Crystal	Symmetry	Theory	Remark	Cell volume per atom [Å³ per atom]	measured
ScNi5	P6/mmm	DFT (PBEsol)	-	12.3	volume 12.34 Å³/atom (diffraction)
Mg2SrBa2As4	C2/m	r2SCAN meta-GGA	-	28.6	-
Ba2SiO4	P21/m	HSE06 hybrid DFT	-	18.1	Ba2SiO4 (Pnma): volume 15.84 Å³/atom (diffraction)
Ir3Rh5	P4/mmm	MACE-MPA-0 (machine-learned potential)	-	14.2	-
Ba4CuZn	P4/mmm	DFT (PBEsol)	-	38.5	-
Ga5AlZn2Ti4	Cm	DFT (PBEsol)	-	15.0	-
YMn2Ge2	I4/mmm	r2SCAN meta-GGA	doubtful	18.3	-
Zn3Rh4Sb	I4/mmm	DFT (PBEsol)	-	13.9	-
IrIn2	I4/mcm	r2SCAN meta-GGA	-	20.1	-
LuS2	C2/m	r2SCAN meta-GGA	-	21.6	-
Co2ZrGe2	Fmmm	PET-OMat-S (machine-learned potential)	-	14.7	-
MgLa4Sr	P4/mmm	r2SCAN meta-GGA	-	38.1	-
Al3NiCo2	Cmmm	HSE06 hybrid DFT	-	11.7	-
ZnCd4S5	Imm2	DFT (PBEsol)	-	23.6	-
Zn2IrMg2	C2/c	r²SCAN+D3(BJ)	-	15.2	-
Zn2Cu4Y3	C2/m	DFT (PBEsol)	-	18.0	-
delafossite AgScO2	R-3m	r2SCAN meta-GGA	-	13.8	-
Ti2ZrSe6	C2/m	rVV10	-	24.4	-
Rh2CaSi2	I4/mmm	DFT (PBEsol)	-	16.3	-
ZnCuSrGe2	P4/nmm	r²SCAN+SOC	-	19.4	-
Nb2Ta2AsP7	P1	r2SCAN meta-GGA	-	16.3	-
BiSbSe3	Pmn21	r²SCAN+D3(BJ)	-	28.2	-
Al5Co2Ti	P2/m	r2SCAN meta-GGA	-	13.7	-
SnC2N4	Pn-3m	r2SCAN meta-GGA	-	27.7	-